Calculated properties

compound, space group, system, experimental value, theory, remark, cell volume per atom [Å³/atom]
germanium, "P6₃/mmc, no. 194", -, "Ge (Fd-3m): volume 22.63 Å³/atom (298 K, diffraction)", r²SCAN, -, 18.9
Cd₂GeSiN₄, "I4̄2m, no. 121", -1.5% equibiaxial strain in (001), -, PBEsol, -, 12.1
In₂Ga₂NSb₃, "R3̄m, no. 166", -, -, SevenNet-0 (machine-learned potential), -, 22.4
Zr₃Si₅C₈, "P3m1, no. 156", -, -, PET-OMat-S (machine-learned potential), -, 12.8
AlInBi₄Se₈, "P2/m, no. 10", -, -, PBEsol, doubtful: it relaxed to a cell whose proportions differ from the given one's by over 8%, 25.9
MgY₂Pd₃, "P4/mmm, no. 123", -, -, HSE06, -, 19.8
cesium auride, "Pm3̄m, no. 221", at p = 4 GPa, CsAu (Pm-3m) at ambient pressure: volume 38.71 Å³/atom (diffraction), PBEsol, -, 30.6
Zr2Mo2CN3, Imm2, +0.5% uniaxial strain along [010], -, PBEsol, -, 11.2
titanium orthosilicate, "Pmmm, no. 47", -3% equibiaxial strain in (001), -, rigid-ion Morse (force field), -, 9.0
Y₄Ag₃Zn, "P4/mmm, no. 123", -, -, PET-MAD-S 1.6 (machine-learned potential), -, 23.6
Ti₃MoAl₂, "Cmmm, no. 65", -, -, r²SCAN, -, 16.0
C₄H₁₂Br₄CuN₂, "C2/c, no. 15", at p = 9 GPa, -, LDA, -, 8.9
Sc3Sn, Pm-3m, -, -, PBEsol, -, 22.0
C₄H₉NO₄S, "Pc, no. 7", -, "volume 9.66 Å³/atom (133 K, diffraction)", HSE06+D3, -, 9.5
CaTaN₂, "I4₁/amd, no. 141", -, -, HSE12s, -, 11.7
BaMgGa4, P6/mmm, -, -, PET-OMAD-S (machine-learned potential), -, 22.2
AgPS, "Pnma, no. 62", at p = 2 GPa, -, PET-OMat-S (machine-learned potential), -, 20.5
In₄AlP₃SbAs, "P1, no. 1", -, -, r²SCAN, -, 26.8
LiHf₂Cl₆, "P3̄1m, no. 162", at p = 2 GPa, -, OFR2, -, 19.9
Ca2PtO4, Cmmm, at 3 GPa, -, MACE-MPA-0 (machine-learned potential), -, 14.2
CsRb₄CuSb₂, "R3̄m, no. 166", -, -, r²SCAN, -, 40.8
LuLiO₂, "P6₃/mmc, no. 194", -, -, MACE-MPA-0 (machine-learned potential), -, 14.4
manganese aluminum, "Pm3̄m, no. 221", "ε_[111] = -0.75%, uniaxial", -, PBEsol, -, 12.3
Hf₃NbAl₁₂, "Im3̄m, no. 229", -, -, PBEsol, -, 16.5
DyCuPb, "P4₂/mmc, no. 131", -, -, r²SCAN, -, 25.5
pyrochlore Lu₂Mn₂O₇, -, at p = 4 GPa, -, CHGNet 0.3.0 (machine-learned potential), -, 10.8
ZrFeRu₄, "F4̄3m, no. 216", -, -, r²SCAN, -, 15.6
Au₄Ag₄Si, "I4/mmm, no. 139", -, -, HSE06, doubtful: it relaxed to a cell whose proportions differ from the given one's by over 8%, 17.2
RuIn3, P42/mnm, +2% biaxial strain in the (110) plane, -, r²SCAN, -, 23.2
In2Al2P3Sb, R3m, -, -, PBEsol, -, 24.8
half-Heusler HfPtPb, "F4̄3m, no. 216", -, -, r²SCAN, -, 22.1
6R-tantalum diselenide, -, at p = 1.5 GPa, TaSe2 (P63/mmc) at ambient pressure: volume 21.75 Å³/atom (diffraction), r²SCAN+D3(BJ), -, 21.2